First-principles data

crystal & symmetry & system & expt. & functional & remark & result \\
\hline
HgPbTe2 & P-4m2 & - & - & AK13 & - & hole mass (harmonic mean over directions) 0.838 m_e \\
rhombohedral SnSi$_{7}$C$_{3}$Ge$_{5}$ & R3m, No. 160 & - & - & GGA-PBEsol & - & density of states within about 0.4 eV of the Fermi level 0.135 states/eV per atom; shear modulus (Hill average) 56.06 GPa; Young's modulus (Hill average) 140.6 GPa; elastic constant C11 158.4 GPa; elastic constant C12 59.00 GPa; elastic constant C13 48.12 GPa \\
monoclinic UIr & P2$_{1}$/c, No. 14 & uniaxial [010] strain of +4.5%, laterally clamped & unstrained UIr (P21/c): ordered moment 0.6 μB (for U) & GGA-PBEsol & - & density of states within about 0.4 eV of the Fermi level 2.540 states/eV per atom; spin polarisation near the Fermi level 51.35 %; largest spin moment on one atom 1.380 μB; energy relative to the unstrained cell 19.09 meV/atom; uniaxial stress, positive in tension 6.762 GPa \\
monoclinic InGa$_{3}$Te$_{2}$Se$_{2}$ & Cm, No. 8 & -3% [010] uniaxial strain & - & r2SCAN+D3(BJ) & - & energy relative to the unstrained cell 6.472 meV/atom; uniaxial stress, positive in tension -2.393 GPa \\
trigonal Ce$_{2}$HfO$_{6}$ & P$\bar{3}$m1, No. 164 & - & - & GGA-PBEsol & - & volume 12.3 Å³ per atom \\
tetragonal YSc$_{2}$As$_{3}$ & I4/mmm, No. 139 & - & - & PET-OMAD-S (machine-learned potential) & - & shear modulus (Hill average) 50.44 GPa; Young's modulus (Hill average) 126.6 GPa; elastic constant C11 148.7 GPa; elastic constant C12 79.34 GPa; elastic constant C13 29.00 GPa; elastic constant C33 201.2 GPa \\
HfTi3V8N4 & I4mm & - & - & BEEF-vdW & - & density of states within about 0.4 eV of the Fermi level 0.858 states/eV per atom \\
tetradymite-type Sb$_{2}$SeTe$_{2}$ & - & - & - & r2SCAN+D3(BJ) & - & energy of formation -0.20 eV per atom \\
hexagonal YZnAl & P6$_{3}$/mmc, No. 194 & - & - & r2SCAN meta-GGA & doubtful: the average over energy may be far from the value at the Fermi level itself, and can even change the other way & density of states within about 0.2 eV of the Fermi level 0.508 states/eV per atom \\
Zr2CrAg & P4/mmm & - & - & N12 & - & density of states within about 0.2 eV of the Fermi level 1.049 states/eV per atom; mean Fermi velocity 2.906 10⁵ m/s \\
cubic MnIrCoPb & F$\bar{4}$3m, No. 216 & - & - & HSE06 hybrid DFT & - & elastic constant C44 81.91 GPa; largest spin moment on one atom 4.186 μB; Poisson's ratio (Hill average) 0.330; longitudinal speed of sound in a polycrystal 3.929 km/s; transverse speed of sound in a polycrystal 1.979 km/s; elastic Debye temperature 262.5 K \\
rhombohedral YSc$_{2}$Al$_{2}$N$_{5}$ & R3m, No. 160 & biaxially strained by -1% in the (0001) plane & - & r2SCAN meta-GGA & - & volume 10.6 Å³ per atom \\
monoclinic Au$_{2}$InSn & Pm, No. 6 & Pm ordered phase, 100% dissimilar pairs & - & PET-OMat-S (machine-learned potential) & - & volume 23.9 Å³ per atom \\
tetragonal MgMnCu$_{4}$Zn$_{2}$ & P4/mmm, No. 123 & - & - & optPBE-vdW & - & density of states within about 0.4 eV of the Fermi level 0.373 states/eV per atom; largest spin moment on one atom 3.450 μB \\
orthorhombic MgIr$_{2}$Se$_{6}$ & Cmmm, No. 65 & - & - & MACE-MPA-0 (machine-learned potential) & - & lowest optical phonon at the zone centre (negative if imaginary) -76.61 cm⁻¹ \\
monoclinic C$_{6}$H$_{9}$N$_{3}$S$_{2}$ & P2$_{1}$, No. 4 & biaxially strained by -3% in the (001) plane & - & HSE06+D3(BJ) & doubtful: the cell isn't fully relaxed & calculated smallest direct gap 2.654 eV; hole mass (harmonic mean over directions) 2.199 m_e; energy relative to the unstrained cell 1.201 meV/atom; mean in-plane stress, positive in tension -0.631 GPa \\
monoclinic Ba$_{2}$LaNbO$_{6}$ & C2/m, No. 12 & +1.5% [010] uniaxial strain & - & HSE06 hybrid DFT & - & calculated band gap 4.61 eV \\
cubic Sr$_{2}$TiOsO$_{6}$ & Fm$\bar{3}$m, No. 225 & - & - & HISS & - & calculated band gap 0.00 eV \\
CoNi3Ge2 & P4mm & +2.4% biaxial strain in the (001) plane & - & r2SCAN meta-GGA & - & strain normal to the (001) plane -2.163 % \\
orthorhombic NiSe$_{2}$ & Pbca, No. 61 & - & NiSe2 (Pa-3): formation enthalpy -115.5 kJ/mol (298.15 K, direct reaction calorimetry) & OFR2 & doubtful: it includes the strain energy of another functional's geometry & energy of formation -0.30 eV per atom \\
monoclinic C$_{2}$H$_{8}$NO$_{2}$P & P2$_{1}$/c, No. 14 & - & - & r2SCAN+D3(BJ)-ATM & - & volume 8.3 Å³ per atom \\
orthorhombic BiNbO$_{4}$ & Cmc2$_{1}$, No. 36 & - & - & GGA-PBEsol & - & hole mass (harmonic mean over directions) 1.443 m_e \\
In3B2AsSb4 & Imm2 & - & - & r2SCAN+D3(BJ) & - & density of states within about 0.2 eV of the Fermi level 0.122 states/eV per atom \\
rhombohedral BaReF$_{6}$ & R$\bar{3}$, No. 148 & - & - & r2SCAN meta-GGA & - & net moment 0.38 μB per atom \\
tetragonal MnCoZn$_{2}$ & I4/mmm, No. 139 & - & - & GGA-PBEsol & without LO-TO splitting & top optical phonon 275 cm⁻¹ \\
K7Au5Sb4O16 & P2 & on the lattice of K7Ag5Sb4O16 & - & r2SCAN meta-GGA & doubtful & hole mass (harmonic mean over directions) 2.436 m_e \\
cubic Cr$_{4}$GaTe$_{4}$Se$_{4}$ & F$\bar{4}$3m, No. 216 & - & - & GGA-PBEsol & doubtful: a missing or small moment may come from starting with too little spin, or none & density of states within about 0.4 eV of the Fermi level 0.676 states/eV per atom \\
tetragonal Cu$_{2}$CoAl$_{3}$ & P4/mmm, No. 123 & - & - & HSE06 hybrid DFT & - & net moment 0.12 μB per atom \\
tetragonal WRh$_{2}$Ga & I4/mmm, No. 139 & - & - & GGA-PBEsol & - & volume 14.1 Å³ per atom \\
CaOF & C2/m & - & - & HSE06 hybrid DFT & - & calculated smallest direct gap 6.319 eV \\
rhombohedral HgMg$_{3}$S$_{4}$ & R3m, No. 160 & - & - & GGA-PBEsol & doubtful & static permittivity 9.2 \\
Nb3Al & P4/mmm & - & Nb3Al (A15, Pm-3n): density 7.3 g/cm³ & r2SCAN meta-GGA & - & density 7.284 g/cm³; mean distance to the nearest neighbour 2.833 Å; lattice constant a 3.395 Å; lattice constant c 6.046 Å; mean distance from the Nb site to its first shell of neighbours 2.851 Å \\